Simulation summary

Task: estimate the r2SCAN meta-GGA result for hexagonal La1 Nb1 Si3 in P63/mmc.
Answer: volume 19.6 Å³/atom

Task: estimate the r2SCAN meta-GGA result for triclinic Cu3 Nb2 O8 in P-1.
Answer: volume 11.5 Å³/atom

Q: What does HSE06 hybrid DFT give for orthorhombic Ag1 P1 S4 Zn1 in Pna21?
A: The volume is 21.4 Å³/atom.
In experiments on Ag1 P1 S4 Zn1 (Pna21), the volume is 20.59 Å³/atom (diffraction).

Task: estimate the HSE06 hybrid DFT result for ErAlO3 in Pnma.
Answer: volume 10.0 Å³/atom

Q: What does rev-vdW-DF2 give for orthorhombic Al1 As1 Se3 in Cmc21?
A: The volume is 22.8 Å³/atom.

Task: estimate the r2SCAN meta-GGA result for rock-salt PbPo.
Answer: volume 37.0 Å³/atom
Measurements on PbPo (Fm-3m) find a volume of 35.77 Å³/atom (diffraction).

Task: estimate the vdW-DF-cx result for tetragonal Al2 As1 Sb1 in I-42d.
Answer: volume 25.9 Å³/atom

Q: What does r2SCAN meta-GGA give for rhombohedral C5 Mo1 Zr4 in R-3m?
A: The volume is 12.4 Å³/atom.

Q: What does r2SCAN meta-GGA give for monoclinic As2 B1 K3 in C2/c?
A: The volume is 31.1 Å³/atom.

Task: estimate the r2SCAN meta-GGA result for tetragonal Sb1 Ti3 in I4/mcm.
Answer: volume 18.2 Å³/atom
Experimentally, Sb1 Ti3 (Pm-3n) has a volume of 17.76 Å³/atom (diffraction).

Q: What does r2SCAN meta-GGA give for tetragonal Ag1 Ba2 O4 Sc1 in P4/mmm?
A: The volume is 17.9 Å³/atom.

Task: estimate the r2SCAN meta-GGA result for inverse perovskite Ti3InC.
Answer: volume 15.2 Å³/atom

Task: estimate the r2SCAN meta-GGA result for tetragonal Ca5 F1 Si3 in I4/mcm.
Answer: volume 23.7 Å³/atom

Q: What does HSE06 hybrid DFT give for monoclinic Cd3 Se1 Te2 in Cc?
A: The volume is 33.1 Å³/atom.

Q: What does DFT (PBEsol) give for Zr5Ge2As2 in Cmce?
A: The volume is 19.0 Å³/atom.

Q: What does r²SCAN+rVV10 give for hexagonal Dy5 N1 Pb3 in P63/mcm?
A: The volume is 24.7 Å³/atom.

Q: What does r2SCAN meta-GGA give for orthorhombic Fe3 Ni3 Pt2 in Pmmm?
A: The volume is 12.4 Å³/atom.

Task: estimate the r²SCAN+U result for orthorhombic Ca2 Cr1 O4 in Pna21.
Answer: volume 12.8 Å³/atom

Q: What does r²SCAN+rVV10 give for orthorhombic Al1 La2 Te1 in Cmcm?
A: The volume is 32.1 Å³/atom.

Q: What does r²SCAN+rVV10 give for orthorhombic Ir1 O5 Sr2 in Pna21?
A: The volume is 13.4 Å³/atom.

Q: What does r2SCAN meta-GGA give for hexagonal Al1 Ti1 Zr1 in P63/mmc?
A: The volume is 18.5 Å³/atom.

Task: estimate the r2SCAN meta-GGA result for orthorhombic Cu1 Pd1 Ti4 in Cmmm.
Answer: volume 15.7 Å³/atom

Q: What does r2SCAN meta-GGA give for L12 Zr3In?
A: The volume is 22.3 Å³/atom.
As measured, Zr3In (Pm-3m) has a volume of 22.18 Å³/atom (diffraction).

Task: estimate the r2SCAN meta-GGA result for rhombohedral Al2 Cr3 Cu1 S8 in R3m.
Answer: volume 17.5 Å³/atom